Calculations on MnPtAsO6 (P-31c) with r2SCAN meta-GGA yield a calculated band gap of 0.19 eV.
Calculations on rhombohedral Sn2Zr5C3 (#166) with r2SCAN meta-GGA yield a shear modulus of 101 GPa and a Young's modulus of 248 GPa.
With r²SCAN+rVV10, we obtain for ZnIn2TeS3 (P2/m) an energy of formation of -0.71 eV per atom.
Calculations on B-Nb2O5 (C2/c) with HSE06, of the electrons alone, at long wavelengths yield a birefringence of 0.245 and a refractive index of 2.254. Experiment gives Nb2O5 (C2/c) a refractive index of 2.64 (B, at 632.8 nm).
With HSE06 hybrid DFT, we obtain for cubic Zn4OTe3 (#215) a lattice thermal conductivity in its best direction at 300 K by the Boltzmann equation in HSE06 of 3.06 W/(m K).
With r²SCAN, with independent particles, we obtain for orthorhombic IrMnSi (#62) a film's extinction coefficient k at 365 nm of 2.44 and a film's refractive index n at 365 nm of 3.00.
Calculations on monoclinic SrZn2As2O8 (#14) with HSE06 hybrid DFT yield a calculated band gap of 5.10 eV.
Calculations on rhombohedral FeMnBiSrO6 (#146) with Boltzmann equation in r²SCAN+U (remark: without scattering by spins) yield a ratio of the best direction's lattice thermal conductivity to the worst's at 300 K by the Boltzmann equation in r2SCAN+U of 1.05, a lattice thermal conductivity in its worst direction at 300 K by the Boltzmann equation in r2SCAN+U of 2.78 W/(m K) and a mean lattice thermal conductivity in r2SCAN+U at 300 K of 2.82 W/(m K).
With r²SCAN+rVV10, without spin-orbit coupling, over all directions, we obtain for Te2O5 (P21) a mean electron mass of 1.08 electron masses.
Calculations on orthorhombic In2Ca5Sb6 (#55) with phonons at Γ and the response to a field (r²SCAN+rVV10) yield a static permittivity, as AMSET was given it of 19.6 and a polar phonon's effective energy of 22 meV.
With r2SCAN meta-GGA, we obtain for monoclinic CdCu2GeTe2Se2 (#5) a net moment of 0.00 μB per atom.
With r2SCAN meta-GGA, we obtain for MoGeSi (I4mm) a volume of 14.2 Å³ per atom.
Calculations on monoclinic Sn2Mg2As3P (#5) with HSE06 hybrid DFT yield a calculated least direct gap of 1.44 eV, a density of 4.17 g/cm³ and an energy above competing phases of 2 meV/atom.
Calculations on hexagonal AlFeY (#189) with r2SCAN meta-GGA yield a density of 4.96 g/cm³, an energy above competing phases of 157 meV/atom, a cohesive energy of 4.29 eV/atom and a states at Fermi level of 0.80 per eV per atom.
With r²SCAN+rVV10, at 300 K with vibrations, we obtain for orthorhombic MgCu2SiS4 (#31) a volume at 300 K with vibrations by r2SCAN of 18.64 Å³ per atom. Experimentally, it has a volume of 18.83 Å³/atom (293 K, diffraction).
Calculations on C54 TiSi2 (Fddd) with the RPA on formation and cohesion (on r²SCAN's orbitals) (remark: from hcp Ti) yield a formation energy by the RPA of -0.46 eV per atom. As measured, it has a formation enthalpy of -42.9 kcal/mol (orthorhombic).
With DFT (PBEsol), we obtain for orthorhombic NiYC2 (#38) a shear modulus of 106 GPa and a Young's modulus of 263 GPa.
With r2SCAN meta-GGA, we obtain for tetragonal RuGdSb2 (#129) a largest atomic moment of 7.07 μB, a magnetisation of 0.00 T, a size of the spin polarisation at Fermi level of 0.00 % and a lead of parallel spins over the best other order of -5 meV per magnetic atom.
Calculations on rhombohedral MgZrO3 (magnesium zirconate) (#148) (temperature: 300) with DFT (PBEsol) yield a lattice thermal conductivity along c at 300 K by the Boltzmann equation in PBEsol of 8.66 W/(m K).
With strained cells' levels (r²SCAN, without spin-orbit coupling), we obtain for chalcopyrite copper aluminum ditelluride an electrons' deformation potential of 5.4 eV.
With r2SCAN meta-GGA, we obtain for tetragonal Ni4Mn (#87) a ratio of the second-greatest to the greatest of the three principal plasma energies of 0.97, a share of sunlight that a flat surface absorbs of 33 %, a transmittance of daylight through a film 10 nm thick of 20 %, a plasmonic quality −ε1/ε2 at 300 nm of 0.394, a reflectance at 300 nm of 48 % and a contrast of the reflectance between polarisations at 300 nm of 0 points.
Calculations on tetragonal Al2ZnGeN4 (#121) with Boltzmann equation in r²SCAN yield a share of the lattice thermal conductivity that is tunnelling between modes at 300 K by the Boltzmann equation in r2SCAN of 0.23 %, a ratio of the lattice thermal conductivity in r2SCAN at 300 K in the best direction to that in the worst of 1.11, a lattice thermal conductivity in r2SCAN at 300 K in the worst direction of 73.65 W/(m K), a mean width of the phonons, as a share of their frequency, in r2SCAN at 300 K of 0.4 % and a mean lattice thermal conductivity at 300 K by the Boltzmann equation in r2SCAN of 79.28 W/(m K).
With r²SCAN+rVV10, we obtain for the (001) surface of RbZn4P3 (P4/mmm) an ionization potential of 1.65 eV.
With r2SCAN meta-GGA, we obtain for tetragonal SnAl2ZnP4 (#121) a density of 3.49 g/cm³, an energy above competing phases of 3 meV/atom and a cohesive energy of 3.69 eV/atom.